DFT results

## tetradymite Bi2Te2S, freestanding sheet, 1 layer
PBE+D3(BJ) results
calculated E_g: 0.97 eV
measured: bulk Bi2Te2S (R-3m): band gap 0.22 eV (polycrystal, from the Seebeck coefficient against temperature)

## PbS (space group P63mc, no. 186), (10-10) face, 14.2 Å film
LDA results
calculated E_g: 0.46 eV
measured: PbS (phase not stated): band gap 0.4 eV (298 K, depends on assumed effective masses, p-n junction measurements)

## Al2PSb (space group R3m), (11-20) surface, 18.5 Å film
HSE06 results
calculated E_g: 0.88 eV

## Sc3Ga2N5 (space group C2/m, no. 12), (100) face, 13.5 Å film
PW91 results
calculated E_g: 0.84 eV

## NbWO4 (space group P21/c)
rSCAN results
calculated E_g: 0.00 eV

## Ti4NbN5 (space group Immm, no. 71), (001) face, 15.2 Å film
PW91 results
calculated E_g: 0.00 eV

## cubic BAs
HSE06@PBE results
calculated E_g: 1.83 eV
measured: band gap 1.8 eV (approximate value)

## Li4SeSO8 (space group P-1, no. 2)
PBE0@PBE results
calculated E_g: 7.46 eV